Simulation summary

beryllium manganese sulfide BeMnS2 (I-42d, no. 122), pressure: 3 GPa
functional: r²SCAN
calculated minimum vertical band gap: 2.758 eV

ScBr2I (C2/m)
functional: DD-RSH-CAM
calculated minimum vertical band gap: 5.039 eV

MgCd3Zn6S10 (Pm)
functional: OFR2
calculated minimum vertical band gap: 1.647 eV

In2Al6P5As3 (P3m1)
functional: rSCAN
calculated minimum vertical band gap: 1.402 eV

silver cadmium gallium sulfide AgCd2GaS4 (Pmn2_1, no. 31), -1.2% uniaxial deformation along [001]
functional: r²SCAN
calculated minimum vertical band gap: 1.601 eV
experiment: unstrained AgCd2GaS4 (Pmn21): band gap = 2.28 eV (single crystal, 297 K, optical absorption edge)

chloranil (C6Cl4O2), biaxial ε_∥ = +4.5%, (001) plane
functional: LMBJ
calculated minimum vertical band gap: 2.477 eV

HfTi2SSe5 (P3m1)
functional: HSE
remark: doubtful
calculated minimum vertical band gap: 0.586 eV

VNO2F6 (Cmmm, no. 65), pressure: 0.5 GPa
functional: HSE06+D3
calculated minimum vertical band gap: 5.126 eV